* a-InZnO (In:Zn = 1:5), Zn atom (neighbours O at 1.86, 1.93 and 1.96 Å; nearest metal Zn at 2.85 Å; 3.99 Å from the defect) at interstitial H (charge +1; as a hydroxyl; nearest metals Zn at 2.3 Å, Zn at 2.4 Å, Zn at 2.4 Å, Zn at 2.5 Å and Zn at 2.9 Å): r2SCAN meta-GGA (remark: not checked against measurements; a learned potential made the glass; includes a lasting rearrangement of the glass; without the cell's charged background, about 0.2 eV higher per unit of positive charge; with the core hole its sign may differ) initial-state Zn 1s core-level binding energy shift relative to the Zn average in the defect-free film 0.67 eV, initial-state chemical shift of the Zn 1s XPS binding energy from the same atom's defect-free value -0.36 eV
* aluminum arsenide (F-43m), interstitial He at the antiphase boundary on (110), after sliding sideways from the ideal structure, charge 0: PBEsol on r2SCAN geometries (remark: not checked against measurements) segregation energy at the lowest-energy site in the fault (negative = bound) -0.030 eV
* beta-silicon nitride, substitutional P impurity at the Si site (PSi), charge 0, spin 1/2, about C1 symmetry, nucleus: N with 1 P at 1.68 Å and 2 Si at 1.74 to 1.76 Å, 1.68 Å from the atom with the most spin: HSE06 hybrid DFT (remark: this charge is never the stable one) p-projected spin magnetization within the atom's PAW sphere 0.025 electrons
* a-InGaZnO$_{4}$, Ga atom (bonded to 4 O at 1.82 to 1.91 Å), defect-free, quenched sample 2: r2SCAN meta-GGA (remark: such values missed their lab check; a learned potential made the glass; the sign means little, as η is near 1) ⁷¹Ga quadrupolar coupling constant C_Q 8.6 MHz, quadrupole asymmetry parameter η 0.92
* CuAu-I ordered InGaAs$_{2}$ (P-4m2), As antisite on the Ga site (AsGa), In and Ga in alternate (001) planes (the real alloy is mostly random), charge +2, atom: Ga with 4 As at 2.46 to 2.56 Å, 4.2 Å from the defect: r2SCAN ΔSCF (remark: such values missed their lab check, which had only other elements; one k-point can split like atoms by about 0.3 eV) Ga 2p core-level shift (CLS) referenced to the ideal bulk crystal 0.47 eV, Ga 2p initial-state CLS vs. defect-free bulk 0.49 eV, ΔE$_{B}$(Ga 2p) due to final-state effects (vs. the pristine host) -0.02 eV
* alpha-molybdenum ditelluride, substitutional As impurity at the Te site (AsTe): r2SCAN+rVV10 with HSE06 band edges (remark: a further charge may be stable; this method missed its lab check) highest thermodynamically stable charge state 0.00 e, lowest stable charge state -1 e
* the reaction CH2CH* → CH2C* + H* on Ni/Si-terminated NiSi(111): rev-vdW-DF2 (remark: not checked against measurements) reaction energy for separately adsorbed reactants and products 0.42 eV
* gaseous BMe3(PH3), name: trimethyl(phosphine)boron: B2GP-PLYP-D3(BJ)//ωB97X-D3(BJ) (remark: not checked against measurements; an electronic state is unsure) vertical IP 9.89 eV
* rebonded SB steps on clean Si(001)-(2×1), reaction NH3(g) → NH2* + H* (dissociative adsorption) at two neighbouring rebonded atoms at a step's foot (bare Si and bare Si), 4.73 nm² cell: r2SCAN+rVV10 (remark: not checked against measurements; other bonds change too; the steps were kept buckled, though a level form with spins is lower in some methods) adsorption energy prior to reaction, negative for binding -1.67 eV, energy of the product relative to the separated reactants -2.56 eV
* the reaction SiHCH3* → SiCH3* + H* on Si-terminated TaSi2(10-12): harmonic transition-state theory on r2SCAN+rVV10//rev-vdW-DF2 (remark: the same calculation in rev-vdW-DF2 missed its lab check on barriers) lg(k$_{rev}$/s⁻¹) at 300 °C, site-normalised, unit coverages 10.4
* [Zn(C$_{3}$H$_{4}$N$_{2}$)(OH)(H$_{2}$O)$_{3}$]⁺ in aqueous solution, trigonal bipyramidal, singlet, ligand bound by 1 ring N, protonated at ring N; ligand, in any protonation state: imidazole: ωB97M-V/SMD//B3LYP-D4 with 12 explicit outer waters total charge on the outer waters from IAO population analysis 0.17 e
* CaAuGa intermetallic (Pnma), axes b < a < c: r2SCAN meta-GGA unit-cell parameter a 7.296 Å, unit cell dimension b 4.545 Å, c lattice constant 7.671 Å [measured: a = 7.282, b = 4.542, c = 7.733 Å (diffraction, on the paper's own axes)]
* hydroxylated monoclinic ZrO2(-111), with 4.5 bridging OH per nm², reaction Ru(tmm)(CO)3 → Ru(tmm)(CO)2* + CO (Ru(tmm)(CO)3 = tricarbonyl(trimethylenemethane)ruthenium) at a full inhibitor layer of acetylacetone (enol) (bound by Hacac + OH* → C5H7O2* + H2O; 3.0 per nm²), 1.33 nm² cell: HSE06-D3(BJ)//r2SCAN+rVV10 (remark: not checked against measurements; from a constrained structure, not a true saddle) transition-state level, with the zero of energy at the separated reactants 3.70 eV, transition-state energy relative to the adsorbed state 4.20 eV, ΔE$_{TS}$, inhibited minus uninhibited surface, each at its best site 2.99 eV
* (2×2)-O/Ru(0001) (0.25 ML, hcp hollow), C atom (bonded to H and 2 C; one of 4 alike) of intact adsorbed benzotriazole, coverage 0.99 per nm²: r2SCAN ΔSCF on r2SCAN+rVV10 geometries (remark: not checked against measurements) core-level C 1s binding-energy shift (relative to C bonded to H and 2 C in gaseous benzotriazole, 1.38 and 1.40 Å from its heavy neighbours, after adding the adsorbate-free surface's work function) -1.40 eV, initial-state part of the C 1s shift (relative to C bonded to H and 2 C in gaseous benzotriazole, 1.38 and 1.40 Å from its heavy neighbours, after adding the adsorbate-free surface's work function) 1.20 eV, final-state (screening) part of the C 1s shift (relative to C bonded to H and 2 C in gaseous benzotriazole, 1.38 and 1.40 Å from its heavy neighbours, after adding the adsorbate-free surface's work function) -2.60 eV
* ScAg2 (I4/mmm), r2SCAN structure: r2SCAN + SOC ρ₀λ product along a (constant mean free path approximation) 16.0 ×10⁻¹⁶ Ω m², ρ₀λ product along c (constant mean free path approximation) 17.5 ×10⁻¹⁶ Ω m², ρ×λ figure of merit (constant mean free path, from the isotropic average of the conductivity tensor) 16.5 ×10⁻¹⁶ Ω m²
* reaction TaH3(Cp)* → TaH2(Cp)* + H* on N-terminated ε-TaN(10-11): optB88-vdW//rev-vdW-DF2 (remark: the same calculation in rev-vdW-DF2 missed its lab check) activation barrier relative to the adsorbed reactant 0.58 eV
* gas-phase dissociation GaH2(OEt) → GaH2 + OEt: CCSD(T)//ωB97X-D3(BJ) (remark: not checked against measurements; a structure keeps a stray imaginary mode) bond cleavage energy at 0 K 4.14 eV
* 4H-SiC (P63mc), Nb on Si's site, 4H polytype, quasi-cubic (k) Si site, charge +1, no free-carrier scattering, 1e20 defects/cm³: r2SCAN + T-matrix and Boltzmann transport (remark: this method missed its lab check on dopants that give free carriers) avg. phonon-defect scattering rate (ΔM only, f = 2 THz) 0.46 ns⁻¹, avg. phonon-defect scattering rate (ΔM only, f = 3 THz) 3.1 ns⁻¹, avg. phonon-defect scattering rate (ΔM only, f = 4 THz) 16 ns⁻¹, avg. phonon-defect scattering rate (ΔM only, f = 6 THz) 300 ns⁻¹, avg. phonon-defect scattering rate (ΔM only, f = 8 THz) 95 ns⁻¹, avg. phonon-defect scattering rate (ΔM only, f = 12 THz) 59 ns⁻¹
* gas-phase dissociation Te(SMe)2⁺ → Te(SMe) + SMe⁺: ωB97M-V//ωB97X-D3(BJ) (remark: not checked against measurements) ΔE$_{diss}$(0 K) 3.38 eV
* the gas-phase reaction ZrF4(NCMe) → ZrF4 + MeCN, NCMe: acetonitrile: ωB97M(2)//PBE0-D3(BJ) (remark: not checked against measurements) bond dissociation energy at 298 K (as an enthalpy) 71.9 kJ mol⁻¹
* Co-doped m-Hf$_{0.5}$Zr$_{0.5}$O$_{2}$ (P21/c), 3.12 cat% Co, with 1.56% compensating O vacancies, stress-free, one quasi-random Zr16Hf15CoO63 cell: HSE06 on r2SCAN+rVV10 geometries (remark: not checked against measurements) computed band-gap energy (counting any defect levels) 4.47 eV
* gas-phase dissociative electron attachment e⁻ + AsH2(iPr) → AsH(iPr) + H⁻: B2GP-PLYP-D3(BJ)//ωB97X-D3(BJ) (remark: not checked against measurements) thermochemical threshold at 0 K 2.49 eV
* model of the native oxide film on cobalt, wurtzite CoO(0001) with bridging OH at a surface density of 5.7 nm⁻², reaction [C6H6N]* + Hf(NMe2)4 → NMe2* + [C6H6N]Hf(NMe2)3 (Hf(NMe2)4 = tetrakis(dimethylamido)hafnium) at a full inhibitor layer of aniline (bound by aniline + OH* → C6H6N* + H2O; 3.6 per nm²), less one molecule per cell,, 1.40 nm² cell, gas at 10 Pa: transition-state theory on HSE06-D3(BJ)//r2SCAN+rVV10 (remark: not checked against measurements; a higher saddle may lie on the way; from a constrained structure, not a true saddle; the products lie above the transition state; the top may be a constrained point on the way into the layer; with estimated vibrations) Arrhenius activation energy of the reaction from the adsorbed state at 250 °C 0.62 eV, log10 of the rate constant from the adsorbed state in s⁻¹ at 250 °C 6.1, decadic logarithm of the reaction probability per incident molecule at 250 °C -3.8
* 5-layer stack of MoS2 in AbA BcB CbC BcB AbA stacking, sites lettered from the bottom, anions in capitals: HSE06 on r2SCAN+rVV10 geometries (remark: not checked against measurements) computed band-gap energy 1.51 eV
* aqueous-phase ligand exchange [Ru(C$_{3}$H$_{2}$O$_{4}$)(H$_{2}$O)$_{4}$]⁺ + C$_{3}$H$_{2}$O$_{4}$²⁻ → [Ru(C$_{3}$H$_{2}$O$_{4}$)$_{2}$(H$_{2}$O)$_{2}$]⁻ + 2 H$_{2}$O, ligand, in any protonation state: malonate: PBE0-D3(BJ)/SMD//B3LYP-D4 with no outer waters (remark: the same calculation in ωB97M-V/SMD missed its lab check; the method's mean absolute error on like measurements is 8.8 log units) log stability constant (log₁₀ K) at 25 °C 22.0
* Hf$_{0.25}$Zr$_{0.75}$O$_{2}$ (T phase, P42/nmc symmetry), stress-free, one quasi-random Zr24Hf8O64 cell: DFT-LDA shortest pseudocubic lattice parameter 5.024 Å, middle pseudocubic lattice parameter 5.024 Å, pseudocubic long-axis length 5.109 Å
* amorphous MgSiO3, reaction Mg-O + HF → Mg-F + H-O of one molecule with one Mg-O bond, at one 2.02 Å bond picked for a low product, with the attacked Mg bonded to 5 O, and the leaving O to 1 Si and 2 Mg at angles of 91° and 137° to the bond, at the transition state: r2SCAN+rVV10 (remark: a learned potential made the glass; other bonds change too; a higher saddle may lie on the way) QTAIM charge of the attacked Mg center 1.71 e, Bader charge on the leaving O atom -1.59 e, Bader charge of the molecule-derived F -0.80 e, Bader charge on the transferred H atom 0.71 e
* gas-phase reaction SiH3(GeH3) → SiH3 + GeH3: ωB97M-V//PBE0-D3(BJ) bond dissociation energy at 298 K (as an enthalpy) 303.9 kJ mol⁻¹, ΔG (298 K, 1 bar) 258 kJ mol⁻¹, ΔG (500 K, 1 bar) 226 kJ mol⁻¹, ΔG (700 K, 1 bar) 196 kJ mol⁻¹
* zinc-blende indium phosphide, substitutional W impurity at the In site (WIn), charge +1, 2 unpaired electrons, no free-carrier scattering: PBEsol (partly with r2SCAN force constants) + T-matrix and Boltzmann transport (remark: the same calculation in r2SCAN missed its lab check on dopants that give free carriers; the defect's scattering is probably a little low; leaves out scattering by the defect's spin or reorientation) n$_{defect}$ for a 10% reduction in κ$_{L}$ at room temperature 7.6e+18 cm^-3, n$_{defect}$ for a 50% reduction in κ$_{L}$ at room temperature 1.1e+20 cm^-3
* the gas-phase protolysis AlCl3 + (CH3)3CNH2 → Al((CH3)3CNH)Cl2 + HCl: collision-limit rate theory on PBE0-D3(BJ)//ωB97X-D3(BJ) (remark: the same calculation in ωB97M-V missed its lab check on rates; no saddle was found, and the real rate may be far lower; the pair may be trapped as a complex) upper limit to log₁₀ k at 100 °C (high-pressure limit, k in cm³ molecule⁻¹ s⁻¹) -18.1, upper limit to log₁₀ k at 200 °C (high-pressure limit, k in cm³ molecule⁻¹ s⁻¹) -16.5, upper limit to log₁₀ k at 300 °C (high-pressure limit, k in cm³ molecule⁻¹ s⁻¹) -15.5, upper limit to log₁₀ k at 400 °C (high-pressure limit, k in cm³ molecule⁻¹ s⁻¹) -14.7
* F atom elimination from CF$_{3}$Cl upon gas-phase electron capture to leave the CF$_{2}$Cl⁻ anion: ωB97M-V//ωB97X-D3(BJ) (remark: not checked against measurements) thermochemical threshold at 0 K 3.21 eV
* TS1 for Si-Ge hydrolysis of Si(GeH$_{3}$)F$_{2}$-GeH$_{3}$ (SiGe cluster model) in water, 3 further explicit waters, in pure water, associative path; at this point: Si-O forms and 2 H transfers: B3LYP-D4/C-PCM Si–Ge distance to the leaving group 2.409 Å, magnitude of the imaginary vibrational frequency 501 cm⁻¹, Si-O distance (forming bond) 1.833 Å, attack angle relative to the bond to the leaving group 89 deg